Computed values

[r²SCAN] triclinic PbSnGe2Si8 [P1, triclinic]: calculated E_gap = 0.37 eV
[AM05] tetragonal HfIn2Al intermetallic [I-4m2, tetragonal]: D(E) averaged from about 0.2 eV below to about 0.2 eV above EF = 0.328 states/eV per atom, ⟨vF⟩ = 6.785 10⁵ m/s
[GGA-PBEsol] hexagonal SrCuSn intermetallic [P63/mmc, hexagonal]: electrical resistivity at 300 K = 45.8 μΩ-cm
[optB86b-vdW] monoclinic Mn2Pd2Sr2SiGe3 [C2, monoclinic] (remark: doubtful: it includes the strain energy of another functional's geometry): E_mix (ref. SrPdMnGe2 and SrPdMnSi2, both I-4m2) = -0.052 meV/atom
[r2SCAN+D3(BJ)-ATM+SOC] Rb2AuCuSe2 [C2/m], -1% uniaxial strain along [001]: calculated E_gap = 1.52 eV
[rVV10] ZrHf2SSe5 [P3m1], -1.5% uniaxial strain along [11-20]: calculated E_gap = 0.23 eV
[r²SCAN] L12-ordered PtFe3: mean atomic volume = 13.1 Å³/atom; vs observed: volume 12.97 Å³/atom (diffraction)
[DD-RSH-CAM] triclinic Pt2IBr3 [P1, triclinic], -3% biaxial strain in the (001) plane, other dimensions held: calculated E_gap = 2.70 eV
[r2SCAN+rVV10] HfPdCuGa [F-43m]: D(E) averaged from about 0.2 eV below to about 0.2 eV above EF = 0.331 states/eV per atom, ⟨vF⟩ = 5.479 10⁵ m/s
[CAM-B3LYP] rhombohedral SnZrCl6 (tin zirconium chloride) [R-3, rhombohedral]: mean atomic volume = 29.7 Å³/atom
[r²SCAN] monoclinic Sr2CdI6 (strontium cadmium iodide) [C2/m, monoclinic]: hole effective mass (harmonic mean over directions) = 0.776 m_e
[rVV10] rhombohedral P2Sb2S3 [R-3m, rhombohedral]: softest optical mode frequency at q = 0 (negative if unstable) = -132.1 cm⁻¹
[GGA-PBEsol] orthorhombic Cr2InGaO8 (chromium indium gallium oxide) [Imm2, orthorhombic] (remark: without LO-TO splitting): maximum zone-center phonon frequency (no LO-TO splitting) = 749 cm⁻¹
[GFN1-xTB (tight binding)] orthorhombic Ge3Si3C2 [Pmm2, orthorhombic], at 3 GPa: softest optical mode frequency at q = 0 (negative if unstable) = 72.81 cm⁻¹
[GGA-PBEsol] tetragonal CdLi2SiSe4 [I-4, tetragonal], -2.4% uniaxial strain along [100], other dimensions held (remark: without LO-TO splitting): maximum zone-center phonon frequency (no LO-TO splitting) = 414 cm⁻¹
[OFR2] cubic dicobalt silicide [Fm-3m, cubic], -1% biaxial strain in the (001) plane: D(E) averaged from about 0.2 eV below to about 0.2 eV above EF = 1.370 states/eV per atom, ⟨vF⟩ = 3.102 10⁵ m/s, near-EF spin polarization = -29.62 %, maximum site-projected spin moment = 0.190 μB, strain-induced change in total energy = 2.526 meV/atom, mean in-plane stress σ∥ (positive = tensile) = -3.156 GPa
[optB86b-vdW+SOC] hexagonal TiAg2 intermetallic [P6/mmm, hexagonal]: D(E) averaged from about 0.2 eV below to about 0.2 eV above EF = 0.881 states/eV per atom
[PET-MAD-S 1.6+D3(BJ) (machine-learned potential)] tetragonal zinc aluminum selenide [I-42m, tetragonal], +2% biaxial strain in the (110) plane, other dimensions held: strain-induced change in total energy = 6.965 meV/atom, mean in-plane stress σ∥ (positive = tensile) = 2.234 GPa
[BEEF-vdW] SnMgSe2 [P63mc], +1.6% uniaxial strain along [1-100] (remark: doubtful: the differences between the cells may be largely numerical noise or rounding; without LO-TO splitting): maximum zone-center phonon frequency (no LO-TO splitting) = 289 cm⁻¹
[GGA-PBEsol] orthorhombic TaWNiCu intermetallic [Pmmm, orthorhombic]: compression modulus = 238 GPa
[MACE-MPA-0 (machine-learned potential)] MgRhZn [Imma] (remark: without LO-TO splitting): maximum zone-center phonon frequency (no LO-TO splitting) = 294 cm⁻¹
[r²SCAN] monoclinic RbBr2 (rubidium bromide) [C2/m, monoclinic]: average distance from the Rb site to its 9 nearest neighbors = 3.660 Å
[HSE06] Cs2SI4 [I4/mmm]: calculated minimum vertical band gap = 2.690 eV
[r2SCAN-L] cubic YTiIrZn intermetallic [F-43m, cubic]: D(E) averaged from about 0.2 eV below to about 0.2 eV above EF = 0.742 states/eV per atom, ⟨vF⟩ = 2.738 10⁵ m/s
[r2SCANh] tetragonal Al2BAs3 [I-4m2, tetragonal], at 8 GPa: calculated minimum vertical band gap = 1.704 eV
[TM] orthorhombic WNbSiP [Imm2, orthorhombic]: formation energy = -0.61 eV/atom
[LDA] monoclinic HfIn intermetallic [P21/m, monoclinic]: D(E) averaged from about 0.2 eV below to about 0.2 eV above EF = 0.828 states/eV per atom, ⟨vF⟩ = 3.968 10⁵ m/s
[PET-OMat-S (machine-learned potential)] rhombohedral AlGaAsSb [R3m, rhombohedral]: Hill-averaged shear modulus GH = 31.29 GPa, modulus of elasticity (Hill average) = 78.42 GPa, C11 = 97.95 GPa, C12 = 32.06 GPa, C13 = 26.95 GPa, C33 = 108.9 GPa
[MS-B86bl] monoclinic Bi3AsS3Te3 [Pm, monoclinic] (remark: doubtful: it includes the strain energy of another functional's geometry): formation energy = -0.12 eV/atom
[GGA-PBEsol] cubic titanium orthosilicate [F-43m, cubic]: ε(0) = 4.9; vs observed: Ti0.5Si0.5O2 (alloy): static permittivity 23 (sol-gel film calcined at 600 C, 0.5 kHz to 13 MHz, approximate)
[GW (G0W0 from HSE06)] orthorhombic RuTeSe [Pmn21, orthorhombic]: calculated E_gap = 1.26 eV
[HSEsol] trigonal NbV2Au9 intermetallic [P-3m1, trigonal] (remark: doubtful: the cell and its end members may not have kept one structure): E_mix (ref. VAu3 and NbAu3, both Pm-3m) = -29.66 meV/atom